Simulation summary

Task: estimate the r2SCAN+rVV10 result for ordered AlTe0.5Se0.5 (space group R3m, No. 160).
Answer: bulk elastic modulus 28 GPa

Task: estimate the AMSET (on r2SCAN's bands) result for Sc2MoO6 (space group P42/mnm).
Answer: photodiode electron mobility μn 8.7 cm² V⁻¹ s⁻¹ and hole mobility in the photodiode 13.4 cm² V⁻¹ s⁻¹

Task: estimate the r2SCAN+rVV10 result for C5N6 (space group P3221).
Answer: volume per atom 13.8 Å³/atom
In the lab, it shows a volume of 14.31 Å³/atom (150 K, diffraction).

Task: estimate the r2SCAN result for LiNb10O18 (space group P21/c, No. 14).
Answer: avg. imaginary dielectric constant from band-to-band transitions (800–2500 nm) 4.8, volume-normalized absorption cross-section of a small spherical particle in water, averaged over λ = 700–1350 nm 4.2 μm² per μm³ and volume-normalized absorption cross-section of a small spherical particle in water, averaged over λ = 400–700 nm 12.7 μm² per μm³

Task: estimate the r2SCAN result for ordered In0.125Al0.875N (space group Cm, No. 8).
Answer: ε∞ 4.50, frequency of the lowest-lying optic mode at the zone centre 147 cm-1, maximum phonon frequency ω_max at Γ (with NAC) 882 cm-1 and average polar-mode frequency ⟨ω⟩ 618 cm-1

Task: estimate the r2SCAN result for ordered MgTe0.5Se0.5 (space group P-4m2, No. 115).
Answer: net magnetic moment μ 0.00 Bohr magnetons per atom

Q: What does r2SCAN give for a La3CSb(30-31) slab (space group P63/mmc, No. 194)?
A: The surface formation energy is 0.75 J m-2.

Q: What does HSE06 give for CaSnN2 (space group Pna21, No. 33)?
A: The volume per atom is 16.4 Å³/atom.

Q: What does r2SCAN give for a Hf4GaN2(023) slab (space group Cmcm, No. 63)?
A: The surface formation energy is 2.02 J m-2.

Task: estimate the r2SCAN+U result for a delafossite cuprous chromite(01-12) slab.
Answer: surface formation energy 1.17 J m-2

Task: estimate the HSE06, of the electrons alone, at long wavelengths result for Sr4Nb2O9 (space group P21/c, No. 14).
Answer: birefringence 0.064 and refractive index n 1.961

Q: What does r2SCAN+rVV10 give for a Mg5In3(111) slab (space group Cmmm, No. 65)?
A: The surface formation energy is 0.80 J m-2.

Q: What does G0W0@r2SCAN give for Zr2Ga3 (space group Fdd2, No. 43)?
A: The G0W0 electron lifetime at 2 eV is 8.9 fs, the inelastic mean free path (IMFP) of 2 eV electrons from G₀W₀ is 2.8 nm, the inelastic mean free path (IMFP) of 5 eV electrons from G₀W₀ is 0.48 nm, the τh at 2 eV (G₀W₀) is 5.5 fs and the hole λ_inel (2 eV, G₀W₀) is 1.5 nm.

Task: estimate the r2SCAN+U result for bismuth manganite (space group Pnma, No. 62).
Answer: net magnetic moment μ 0.80 Bohr magnetons per atom
In the lab, BiMnO3 (phase not stated) shows a saturation moment per atom of 0.72 μB (polycrystal, bulk).

Q: What does r2SCAN+rVV10 give for double perovskite tricalcium tungstate?
A: The ρ is 5.23 g/cm^3, the decomposition energy (negative if stable) is -54 meV/atom and the cohesive energy Ec is 6.31 eV atom⁻¹.

Q: What does r2SCAN give for Hf2N2Se (space group P-3m1, No. 164)?
A: The net magnetic moment μ is 0.00 Bohr magnetons per atom.

Q: What does r2SCAN give for LuPt (space group Pnma, No. 62)?
A: The bulk elastic modulus is 121 GPa.

Task: estimate the r2SCAN+U result for Cr(BF4)F (space group C2/c, No. 15).
Answer: ΔHf -2.91 eV atom⁻¹

Q: What does r2SCAN give for a ZnGa2GeN4(110) slab (space group Pmn21, No. 31)?
A: The surface formation energy is 1.68 J m-2.

Task: estimate the full matrix elements in PBEsol, on HSE06's bands result for Ag2HgSiSeS3 (space group Cm).
Answer: full-matrix-element electron mobility 310 cm² V⁻¹ s⁻¹

Task: estimate the Boltzmann equation in the hybrid HSE06 result for Ca2LaSnN (space group P4/mmm, No. 123) (remark: without scattering by electrons; metallic, and in good metals electrons carry most of the heat; the lattice part leaves out scattering by electrons, so may be too high).
Answer: max/min LTC anisotropy at room temperature (DFT-HSE06 + BTE) 1.06, lowest principal lattice thermal conductivity (LTC) at room temperature from an HSE06 phonon BTE calculation 2.74 W m⁻¹ K⁻¹, direction-averaged lattice thermal conductivity κ_lat at room temperature from the HSE06 phonon BTE 2.79 W m⁻¹ K⁻¹ and orientation-averaged phonon thermal conductivity at room temperature for a crystallite size of 50 nm, calculated with the HSE06 hybrid functional 2.2 W m⁻¹ K⁻¹

Task: estimate the derived from Eliashberg theory (on r2SCAN's linear response, with PBEsol's spin-orbit correction) result for L21 MgNi2Sb.
Answer: depairing critical current density in the clean limit 12.95 MA/cm²

Task: estimate the HSE06 result for ordered Mg0.5Hg0.5Te (space group P-4m2, No. 115).
Answer: calculated band gap Eg 1.36 eV

Task: estimate the r2SCAN result for SrYScTe4 (space group P2/m).
Answer: net magnetic moment μ 0.00 Bohr magnetons per atom